Compound	Space group	expt.	Method	Result
Ni3CuK4F12	Im-3m	-	r2SCAN+U shifted to the HSE06 gap	refractive index at long wavelengths 1.48; electronic permittivity 2.20; refractive index at 589 nm 1.49; Abbe number 76; onset of direct absorption at 1 per μm 4.25 eV; calculated onset above band gap 0.10 eV
InCd2NaO4	I-42m	-	r2SCAN shifted to the HSE06 gap	refractive index at long wavelengths 1.99; electronic permittivity 3.95; refractive index at 589 nm 2.34; birefringence at long wavelengths 0.004; birefringence at 589 nm 0.002; onset of direct absorption at 1 per μm 1.99 eV
Pr2O2BrCl	P4mm	-	r2SCAN shifted to the HSE06 gap	refractive index at long wavelengths 2.02; electronic permittivity 4.09; refractive index at 589 nm 2.06; birefringence at long wavelengths 0.045; birefringence at 589 nm 0.047; Abbe number 38
SnPbK2Sb2	P3m1	-	r2SCAN+rVV10 shifted to the HSE06 gap	refractive index at long wavelengths 4.66; electronic permittivity 21.7; refractive index at 589 nm 3.96; birefringence at long wavelengths 0.146; birefringence at 589 nm 0.614; onset of direct absorption at 1 per μm 0.79 eV
KCdPS4	P21/m	-	r2SCAN+rVV10 shifted to the HSE06 gap	refractive index at long wavelengths 2.20; electronic permittivity 4.82; refractive index at 589 nm 2.28; birefringence at long wavelengths 0.106; birefringence at 589 nm 0.131; Abbe number 18
WBa2F8	C2/m	-	r2SCAN+U shifted to the HSE06 gap	refractive index at long wavelengths 1.54; electronic permittivity 2.37; refractive index at 589 nm 1.55; birefringence at long wavelengths 0.039; birefringence at 589 nm 0.044; onset of direct absorption at 1 per μm 5.45 eV
C11H14N2O5	P21	-	r2SCAN+rVV10 shifted to the HSE06 gap	refractive index at long wavelengths 1.64; electronic permittivity 2.70; refractive index at 589 nm 1.67; birefringence at long wavelengths 0.065; birefringence at 589 nm 0.074; Abbe number 34
tetragonal La2CoO4	I4/mmm	-	r2SCAN+U shifted to the HSE06 gap	refractive index at long wavelengths 2.18; electronic permittivity 4.76; refractive index at 589 nm 2.25; birefringence at long wavelengths 0.059; birefringence at 589 nm 0.055; onset of direct absorption at 1 per μm 3.42 eV
InBr2Cl	Cm	-	r2SCAN+rVV10 shifted to the HSE06 gap	refractive index at long wavelengths 1.95; electronic permittivity 3.78; refractive index at 589 nm 2.00; birefringence at long wavelengths 0.037; birefringence at 589 nm 0.042; Abbe number 23
Rb3FeS3	P21/c	-	r2SCAN+rVV10 shifted to the HSE06 gap	refractive index at long wavelengths 1.99; electronic permittivity 3.94; refractive index at 589 nm 2.11; birefringence at long wavelengths 0.085; birefringence at 589 nm 0.124; Abbe number 8.3
LiOH	P4/nmm	refractive index = 1.464 (at 589 nm)	r2SCAN+rVV10 shifted to the HSE06 gap	refractive index at long wavelengths 1.47; electronic permittivity 2.16; refractive index at 589 nm 1.48; birefringence at long wavelengths 0.018; birefringence at 589 nm 0.014; Abbe number 60
Cs2Co3S4	Ibam	-	r2SCAN shifted to the HSE06 gap	refractive index at long wavelengths 2.19; electronic permittivity 4.79; refractive index at 589 nm 2.32; birefringence at long wavelengths 0.239; birefringence at 589 nm 0.336; Abbe number 9.3
U2O3Br4	C2/m	-	r2SCAN+rVV10 shifted to the HSE06 gap	refractive index at long wavelengths 1.96; electronic permittivity 3.83; refractive index at 589 nm 2.03; birefringence at long wavelengths 0.167; birefringence at 589 nm 0.212; Abbe number 17
VCu2KCl8	P-1	-	r2SCAN+rVV10 shifted to the HSE06 gap	refractive index at long wavelengths 2.50; electronic permittivity 6.26; refractive index at 589 nm 1.86; birefringence at long wavelengths 0.677; birefringence at 589 nm 0.544; onset of direct absorption at 1 per μm 0.88 eV
Na2CdNiF6	P21/c	-	r2SCAN+U shifted to the HSE06 gap	refractive index at long wavelengths 1.48; electronic permittivity 2.18; refractive index at 589 nm 1.49; birefringence at long wavelengths 0.002; birefringence at 589 nm 0.002; Abbe number 68
UV3O10	P-1	-	r2SCAN+U shifted to the HSE06 gap	refractive index at long wavelengths 2.40; electronic permittivity 5.74; refractive index at 589 nm 2.59; birefringence at long wavelengths 0.080; birefringence at 589 nm 0.109; onset of direct absorption at 1 per μm 2.31 eV